trigonal WAlN2 in P3m1, (0001) biaxial strain, ε = -1.2%
functional: DFT (PBEsol)
calculated band gap: 0.00 eV

tetragonal Sr2Cu3O4Cl2 in I4/mmm
functional: DFT (PBEsol)
remark: doubtful: it includes the strain energy of another functional's geometry
energy of formation: -1.57 eV/atom

zircon-type ScPO4, uniaxial strain ε = +0.75% along [110]
functional: DFT (PBEsol)
remark: doubtful
mean electron mass: 2.36 m_e

trigonal ordered Cd0.5Hg0.5Te in P3m1, (0001) biaxial strain, ε = +1%
functional: DFT-LDA
volume: 34.2 Å³/atom

In3GaSe3S, sheet, +1.2% biaxial strain in its plane
functional: r2SCAN meta-GGA
remark: doubtful
hole mass (harmonic mean over directions): 4.978 m_e

PbSe, two-dimensional crystal, in-plane εxx = εyy = +1.2%
functional: GFN1-xTB (tight binding)
energy relative to the unstrained cell: 3.739 meV/atom
mean in-plane stress, positive in tension: 1.158 N/m

Zn6CN2Te in Pmn21, +3.6% biaxial strain in the (100) plane
functional: DFT (PBE)
longest distance from Zn to its first shell of neighbours: 2.064 Å
strain normal to the (100) plane: -3.018 %

orthorhombic Zn2AgBiO4 in Pmc2_1, (001) biaxial strain, ε = +1.5%
functional: PET-OMAD-S (machine-learned potential)
volume: 13.7 Å³/atom

orthorhombic ordered Sn2.25Ge0.75O4 in C222
functional: WC
hole mass (harmonic mean over directions): 1.246 m_e

tetragonal TiRuIrAl in P4mm, ε = +2% along [110], all other strain components zero
functional: PET-OMat-S (machine-learned potential)
lowest optical phonon at the zone centre (negative if imaginary): 128.8 cm⁻¹

orthorhombic AlTaS4 in Cmmm, uniaxial strain ε = +1% along [100]
functional: MACE-MPA-0 (machine-learned potential)
energy relative to the unstrained cell: 1.229 meV/atom
uniaxial stress, positive in tension: 1.894 GPa

Mn5Si3 in P63/mcm, -1% uniaxial strain along [11-20]
functional: DFT (PBEsol)
lattice constant c: 4.554 Å
density: 6.822 g/cm³
mean distance to the nearest neighbour: 2.280 Å
shortest distance from Si to its first shell of neighbours: 2.277 Å
longest distance from Si to its first shell of neighbours: 2.684 Å
mean transverse strain: 0.254 %
experiment: unstrained Mn5Si3 (Mn5Si3 type, P63/mcm): a = 6.91, c = 4.814 Å, density 6.024 g/cm³

orthorhombic Li2SiO3 in Cmc2_1, (100) biaxial strain, ε = -1.6%
functional: DFT-LDA
lattice constant a: 9.362 Å
lattice constant b: 5.207 Å
lattice constant c: 4.538 Å
density: 2.701 g/cm³
mean distance to the nearest neighbour: 1.702 Å
shortest distance from Li to its first shell of neighbours: 1.874 Å
experiment: Li2SiO3 (Cmc21): a = 9.36, b = 5.395, c = 4.675 Å (diffraction, on the paper's own axes); unstrained Li2SiO3 (Cmc21): density 2.52 g/cm³

orthorhombic PAsO4 in Pnma, (001) biaxial strain, ε = -1.6%
functional: PBE+rVV10L
calculated band gap: 4.61 eV

orthorhombic MnFePd2 in Pmmm, at the lattice parameters of MnFeNi2
functional: DFT (PBE)
net moment: 1.69 μB/atom

FeCo3S8 in R-3
functional: PET-OMat-S (machine-learned potential)
energy of formation: -0.40 eV/atom

Ce2Al2GeSi in Imm2, +1% uniaxial strain along [001]
functional: DFT (PBE)
lattice constant a: 4.209 Å
lattice constant b: 4.227 Å
lattice constant c: 14.88 Å
density: 5.458 g/cm³
mean distance to the nearest neighbour: 2.705 Å
shortest distance from Al to its first shell of neighbours: 2.436 Å

cubic Hf4C3N in Pm-3m
functional: r2SCAN meta-GGA
energy of formation: -1.45 eV/atom

tetragonal ordered CsPbCl1.5Br1.5 in P-4m2, (001) biaxial strain, ε = +1%
functional: HSE06 hybrid DFT
calculated band gap: 2.76 eV
experiment: unstrained CsPbCl1.5Br1.5 (alloy, Pnma): band gap 2.72 eV

SrAl2PbO6 in P4/mmm
functional: r2SCAN meta-GGA
volume: 10.7 Å³/atom

L12 ScPt3
functional: r2SCAN meta-GGA
volume: 15.8 Å³/atom
experiment: volume 15.45 Å³/atom (diffraction)

CuAu-ordered Ga2AsP in P-4m2, +1% biaxial strain in the (001) plane
functional: DFT (PBE)
remark: doubtful
mean electronic relative permittivity: 13.34
long-wavelength refractive index (mean over directions): 3.652

trigonal ordered Mg0.5Zn0.5O in P3m1
functional: rigid-ion Morse (force field)
volume: 11.8 Å³/atom

rhombohedral ordered LiTa0.5Nb0.5O3 in R3, uniaxial strain ε = +3% along [0001]
functional: DFT (PBE)
mean transverse strain: -0.739 %